crystal  symmetry  system  theory  remark  result  experimental value
Si3N  P6_322, No. 182  -  TM  -  ΔH_f 0.58 eV/atom  -
cooperite (platinum(II) sulfide)  -  -  DFT (PBEsol)  -  volume per atom 18.3 Å3/atom  volume = 18.36 Å³/atom (diffraction)
PtTiCuAl  P42/mmc  -  hybrid DFT (HSE06)  doubtful  lowest q = 0 optical phonon frequency ν_opt (minus sign if imaginary) 46.01 cm-1  -
hafnium copper phosphide (HfCuP)  P-6m2, No. 187  -  WC  -  ΔH_f -0.81 eV/atom  -
In6GaP3As4  R3m, No. 160  -  vdW-DF-cx  doubtful: it includes the strain energy of another functional's geometry  ΔH_f -0.18 eV/atom  -
GePbSi2C3Sn  Cm  -  vdW-DF3-opt1  -  volume per atom 15.9 Å3/atom  -
lanthanum nickel antimonide (LaNiSb2)  P4/nmm, No. 129  (110) in-plane biaxial strain of +0.5%  hybrid DFT (HSE06)  -  calculated bandgap energy 0.00 eV  -
HfNb2Ru3N6  P312  -  DFT (r2SCAN)  -  calculated bandgap energy 0.00 eV  -
potassium silver titanium selenide (K2Ag2TiSe4)  C222, No. 21  -  DFT (r2SCAN)  -  cell length a 6.130 Å; cell parameter along the b axis 13.49 Å; lattice constant c 6.093 Å; ρ_calc 4.334 g/cm^3; mean nearest-neighbour distance 2.703 Å  -
calcium nitride fluoride  R-3m, No. 166  -  DD-r2SCANH  -  calculated bandgap energy 3.80 eV  -
Sc-Mn compound ScMn5  F-43m, No. 216  -  DFT (r2SCAN)  not the ground state; doubtful  ρ_calc 5.260 g/cm^3; mean nearest-neighbour distance 2.742 Å; cell length a 7.390 Å; average Mn-site bond length (first coordination sphere) 2.808 Å  -
lithium tetrafluoroborate  Cmcm, No. 63  -  r2SCAN-L  -  calculated bandgap energy 8.82 eV  -
SnSi4C  Imm2, No. 44  -  hybrid DFT (HSE06)  -  electronic density of states near the Fermi level (within about 0.2 eV) 0.047 states/eV per atom; VRH shear modulus G 67.36 GPa; VRH-averaged elastic modulus E 166.8 GPa; Hill-averaged Poisson ratio 0.238; Vickers hardness (empirical model) 10.17 GPa; v_L (polycrystal) 7.327 km/s  -
HfPd5  Cmmm  -  SevenNet-l3i5 (machine-learned potential)  -  volume per atom 16.0 Å3/atom  -
TaCrSiC3  P3m1, No. 156  -  DFT (r2SCAN)  -  volume per atom 12.0 Å3/atom  -
Ca3GeF2  Cmcm, No. 63  -  PBE0  -  θ_D from the mean sound velocity 358.8 K  -
ordered Al0.5Ga0.5N  Cm, No. 8  -  DFT (PBEsol)  -  v_L (polycrystal) 8.545 km/s; shear sound speed (polycrystalline) 4.878 km/s; θ_D from the mean sound velocity 727.6 K  -
Mo-Ru compound MoRu7  Fmm2, No. 42  -  DFT (r2SCAN)  -  calculated bandgap energy 0.00 eV  -
Ca-Au-Ga compound Ca2Au3Ga  Pmm2, No. 25  lattice fixed to that of Ba2Au3Ga  DFT (PBEsol)  doubtful  electronic density of states near the Fermi level (within about 0.2 eV) 0.525 states/eV per atom  -
Al4As3Sb  R3m  -  MACE-MPA-0 (machine-learned potential)  -  VRH shear modulus G 30.71 GPa; VRH-averaged elastic modulus E 80.61 GPa; elastic stiffness constant C11 118.5 GPa; elastic stiffness constant C12 49.57 GPa; elastic stiffness constant C13 44.90 GPa; elastic stiffness constant C33 129.7 GPa  -
Ag2HgSnSSe3  Cm, No. 8  -  PET-OMAD-S (machine-learned potential)  -  volume per atom 26.4 Å3/atom  -
La-Pt-Cu-Ga compound LaPtCuGa  R3m, No. 160  -  DFT (PBEsol)  -  elastic stiffness constant C13 62.04 GPa; elastic stiffness constant C33 119.0 GPa; elastic stiffness constant C44 19.41 GPa; direction-averaged Drude plasma frequency 4.892 eV; free-carrier plasma energy in the ab plane 5.512 eV; free-carrier plasma energy in the c direction 3.323 eV  -
L10 MnNi  -  -  DFT (r2SCAN)  -  electronic density of states near the Fermi level (within about 0.4 eV) 0.679 states/eV per atom; frequency of the highest optical mode at Γ in the computed cell 264.5 cm-1; maximum site-projected spin moment 3.735 Bohr magnetons  -
LaCdO2Br  I4mm, No. 107  -  MACE-MPA-0 (machine-learned potential)  -  volume per atom 21.6 Å3/atom  -